DFT results

Crystal; Space group; Method; Remark; Result; experiment
Sr3MoN4; #15; r2SCAN meta-GGA; -; volume 19 Å³ per atom; volume 18.70 Å³/atom (293 K, diffraction)
Ba6S5; C2/m; r²SCAN+rVV10; metallic, and in good metals electrons carry most of the heat; "bulk over shear modulus 1.68; longitudinal sound speed 3.92 km/s; transverse sound speed 2.26 km/s; mean sound speed 2.51 km/s; Debye temperature 228 K; minimum lattice thermal conductivity 0.44 W/(m K)"; -
La8AsSe3S4; #166; r²SCAN+rVV10; -; "band centre from the Fermi level (filled shells, As 4p) -2.66 eV; electrons per atom (filled shells, Se 4p) 4.5; band centre from the Fermi level (filled shells, Se 4p) -4.24 eV; electrons per atom (filled shells, S 3p) 4.5; band centre from the Fermi level (filled shells, S 3p) -4.71 eV"; -
TaGe2; P4/nmm; r2SCAN meta-GGA; -; "absorption of a small sphere in water (400 to 700 nm) 7.1 μm²/μm³; absorption of a small sphere in water (700 to 1350 nm) 6.9 μm²/μm³"; -
Ba2Pd5Sn4; #69; r2SCAN meta-GGA; -; "mean Bader charge (Ba) 1.33 e; mean Bader charge (Pd) -0.71 e; mean Bader charge (Sn) 0.22 e"; -
Y2Sc3Se6; #12; r2SCAN meta-GGA; -; "reflectance (450 nm) 20 %; reflectance (550 nm) 10 %; reflectance (633 nm) 9 %; reflectance (650 nm) 11 %"; -
TiNbI6; #12; r²SCAN+U+rVV10 shifted to the HSE06 gap; -; "refractive index at long wavelengths 2.53; electronic permittivity 6.41; refractive index at 589 nm 2.15; birefringence at long wavelengths 0.510; birefringence at 589 nm 0.991; onset of direct absorption at 1 per μm 1.07 eV"; -
Hf2ZrN4; #63; HSE06 hybrid DFT; -; computed band gap 0.7 eV; -